DFT results

Calculations on mullite-type Bi2Ga4O9 with r²SCANh yield an average volume per atom of 13 Å³/atom. Experimentally, it has a volume of 11.52 Å³/atom (293 K, diffraction).